Calculated properties

According to Buckingham (force field), titania-II (space group Pbcn) ((100)-plane biaxial strain: +0.75%) has a volume of 10 Å³ per atom. Measurements on unstrained TiO2 (P42/mnm) find a volume of 10.40 Å³/atom (diffraction).
At the PET-OMAD-S (machine-learned potential) level, ZnHg3Te4 (space group P-4m2) shows a formation energy of -0.2 eV per atom.
According to DFT (PBEsol), AlPtCoTi (space group Pmmm) has a magnetic moment of 0.2 μB per atom.
At the DFT (PBEsol) level, AlSc2P3 (space group P-6m2) (under 5 GPa pressure) shows a density of states within about 0.2 eV of the Fermi level of 0.193 states/eV per atom.
At the hybrid DFT (HSE06) level, cubic perovskite strontium cobaltate ((001)-plane biaxial strain: -1.6%) shows a magnetic moment of 0.4 μB per atom. Experimentally, unstrained SrCoO3 (cubic perovskite, Pm-3m) has a saturation moment per atom of 0.5 μB.
At the DFT-LDA level, a 2D sheet of BiSbTe3 shows a computed smallest direct gap of 0.949 eV.
At the GFN1-xTB (tight binding) level, ZrPt2Se6 (space group P-3m1) (+2.4% biaxial strain in the (0001) plane, other dimensions held) (remark: doubtful: it relaxed to a cell whose proportions differ from the given one's by over 8%) shows a density of states within about 0.2 eV of the Fermi level of 0.772 states/eV per atom, an energy relative to the unstrained cell of 11.62 meV/atom and a mean in-plane stress, positive in tension of 3.582 GPa.
According to PW91, Ni2CuAl3 (space group P4mm) (+2.4% uniaxial strain along [001]) has a volume of 13 Å³ per atom.
According to DFT-LDA, LuTaO4 (space group Pc) (remark: doubtful) has a formation energy of -3.5 eV per atom.
According to DFT-LDA, ZnCdTe2 (space group P3m1) has an electron effective mass of 0.07 electron masses.
According to DFT (PBEsol), In4FeMnO8 (space group F-43m) ((001) in-plane biaxial strain of +2%, no out-of-plane cell relaxation) (remark: not the ground state) has a mean distance to the nearest neighbour of 2.110 Å, a shortest distance from Fe to its first shell of neighbours of 2.057 Å and a longest distance from Fe to its first shell of neighbours of 2.057 Å.
At the revPBE level, ZnMgO2 (space group P3m1) (remark: doubtful: it includes the strain energy of another functional's geometry) shows a formation energy of -1.9 eV per atom.
According to DFT-LDA, AlGa2N3 (space group P3m1) (ε = +3% along [11-20], all other strain components zero) has a computed band gap of 2.2 eV. In the lab, AlGa2N3 (alloy, P63mc) shows a band gap of 4.09 eV (film, photoluminescence peak).
According to RPBE, CuPt-ordered GaInSb2 (space group R3m) has a formation energy of -0.2 eV per atom.
According to rigid-ion Morse (force field), ilmenite-type manganese metastannate has a volume of 12 Å³ per atom. In the lab, it shows a volume of 12.02 Å³/atom (diffraction).
At the r²SCAN+rVV10 level, In9MgLa2 (space group P-3m1) ((0001)-plane biaxial strain: +1.5%) shows a computed band gap of 0.0 eV.
According to GLLB-SC, Al2Ga5InN8 (space group I-4m2) ((001)-plane biaxial strain: +1%) has a computed smallest direct gap of 2.881 eV.
At the r²SCAN+D3(BJ) level, Pt2TaS6 (space group C2/m) (lattice parameters set to TaPt2Se6 values) shows a computed band gap of 0.0 eV.
According to DFT (PBEsol), AlInO3 (space group R32) (+2.25% axial strain in the [0001] direction) (remark: without LO-TO splitting) has a highest zone-center phonon of 661 cm⁻¹.
At the PET-OMAD-S (machine-learned potential) level, W2MoGeSi5 (space group Cm) (+0.75% biaxial strain in the (001) plane) shows an energy relative to the unstrained cell of 2.149 meV/atom and a mean in-plane stress, positive in tension of 3.337 GPa.
At the AM05 level, YbCs3F6 (space group Fm-3m) (remark: 4f levels left out) shows a computed band gap of 6.0 eV.
According to rVV10, GaKSSe (space group P-6m2) has a volume of 29 Å³ per atom.
At the HSE06@PBE level, 3R-WS2 (space group R3m) (-1% biaxial strain in the (10-10) plane) shows a computed band gap of 1.3 eV. In experiments on unstrained WS2 (3R, R3m), the optical gap is 2.07 eV.
According to DFT (PBE), Si7C6Ge (space group Imm2) has a volume of 12 Å³ per atom.